DFT (PBEsol) gives HgSTe₄ (space group Pmmn) (at 1.5 GPa) an average volume per atom of 26.9 Å3/atom. DFT (PBEsol) predicts that zinc-blende Si₀.₅Ge₀.₅ (+0.75% biaxial strain parallel to (001)) has an average volume per atom of 21.4 Å3/atom. rigid-ion Morse (force field) predicts that SnSi3O8 (space group P2/m) (+1.6% biaxial strain in the (001) plane) has an average volume per atom of 9.3 Å3/atom. DFT (PBEsol) gives LiGaF₄ (space group P4̄3m) an average volume per atom of 12.6 Å3/atom. SevenNet-l3i5 (machine-learned potential) predicts that hcp Li (space group P6₃/mmc) (+2.4% biaxial strain parallel to (112̄0)) has an average volume per atom of 20.5 Å3/atom. Experimentally, unstrained Li (P63/mmc) has a volume of 21.34 Å³/atom (78 K, diffraction). DFT-LDA predicts that Si₄CSn₃ (space group Pm) ([010] axis strained uniaxially by +1%) has an average volume per atom of 21.1 Å3/atom. DFT (PBEsol) gives Fe₂Co₃Ni₃ (space group Pmmm) an average volume per atom of 10.6 Å3/atom. SevenNet-0 (machine-learned potential) gives Zn2InAl3O8 (space group R-3m) an average volume per atom of 10.6 Å3/atom. DFT (PBEsol) gives ordered Sn₀.₄Si₀.₆ (space group Cm) (+2% biaxial strain parallel to (001)) an average volume per atom of 25.9 Å3/atom. PET-MAD-S 1.6+D3(BJ) (machine-learned potential) gives HfZrSn2Se8 (space group C2) (-1% biaxial strain in the (010) plane) an average volume per atom of 31.0 Å3/atom. GFN1-xTB (tight binding) gives ordered Sn₀.₃₇₅Ge₀.₃₇₅Si₀.₂₅ (space group Pmm2) an average volume per atom of 26.8 Å3/atom. r2SCAN meta-GGA gives HfPtSi (space group F4̄3m) an average volume per atom of 18.6 Å3/atom. Experiment gives HfPtSi (Pnma) a volume of 15.91 Å³/atom (diffraction).